We ran PBEsol on InAlSb2 (space group R3m) (-3% uniaxial strain along [0001]) and found that its electron band mass is 0.03 m_e.
We ran AM05 on WCu (space group P4/nmm, No. 129) and found that its calculated Eg is 0.00 eV.
We ran PET-OMAD-S (machine-learned potential) on Pt2Pd2GeSi3 (space group Pm, No. 6) (under biaxial strain of -3% in the (001) plane) and found that its volume is 14.6 Å³/atom.
We ran PBEsol on GeSi2N4 (space group Imma, No. 74) (uniaxial strain ∥ [100]: +2.4%, transverse dimensions constant) (remark: doubtful) and found that its energy difference ΔE with respect to the unstrained lattice is 9.080 meV/atom.
We ran GW (G₀W₀@PBE) on Sc2AlN3 (space group P-3m1, No. 164) and found that its calculated direct band gap is 2.943 eV.
When ordered Ge0.125Si0.875C (space group P3m1, No. 156) is calculated with PET-OMat-S (machine-learned potential), the c44 is 153.4 GPa, the Poisson's ratio (Voigt–Reuss–Hill average) is 0.161, the HV (empirical estimate) is 26.83 GPa, the longitudinal wave velocity of the polycrystalline aggregate is 11.14 km s⁻¹, the transverse elastic wave velocity in the polycrystal is 7.077 km s⁻¹ and the ΘD (elastic) is 1052 K.
When rock-salt RbBr (space group Fm-3m) (+1% biaxial strain in the (001) plane) is calculated with PBEsol, the D_calc is 3.362 g/cm^3, the nearest-neighbor distance averaged over all atoms is 3.415 Å, the shortest Rb–neighbor distance in the first coordination shell is 3.415 Å, the distance from Rb to its farthest first-shell neighbor is 3.458 Å and the strain component in the direction normal to (001) is -0.244 %. When unstrained RbBr (Fm-3m) is measured, the density is 3.35 g/cm³ (single crystal, 300 K).
We ran SCAN on a 2D form of Ga4Te2SeS (-1.2% in-plane biaxial strain) and found that its calculated direct band gap is 1.808 eV.
We ran rSCAN on TaWS2Se2 (space group Pm, No. 6) and found that its density of states within about 0.4 eV of the Fermi energy is 0.329 states/eV per atom.
We ran PBEsol on Ti3Mn3Sn2 (space group P-6m2, No. 187) and found that its density of states within about 0.2 eV of the Fermi energy is 1.155 states/eV per atom, its near-EF spin polarization is -16.80 % and its largest local spin magnetic moment μ_spin is 1.967 Bohr magnetons.
We ran PBE on a 2D form of SnGaSbSe4 (remark: doubtful) and found that its ionization potential is 4.94 eV.
When In4BSc3N8 (space group P3m1, No. 156) is calculated with r2SCAN, the volume is 14.1 Å³/atom.
When ordered Ge0.5Si0.5O2 (space group P21, No. 4) (at 8 gigapascals) is calculated with PBEsol, the electron band mass is 0.49 m_e.
We ran SevenNet-l3i5 (machine-learned potential) on InScSi2O7 (space group C2, No. 5) and found that its lowest optical phonon frequency at Γ (imaginary shown as negative) is 120.6 cm^-1.
When MnB2 (space group P6/mmm, No. 191) (at 10 gigapascals) is calculated with PBEsol, the volume is 7.2 Å³/atom. In the lab, MnB2 (P6/mmm) at ambient pressure shows a volume of 7.93 Å³/atom (diffraction).
We ran SevenNet-0+D3(BJ) (machine-learned potential) on RbLuSe2 (space group R-3m, No. 166) (uniaxially strained by +3% along [0001]) and found that its lowest optical phonon frequency at Γ (imaginary shown as negative) is 58.31 cm^-1.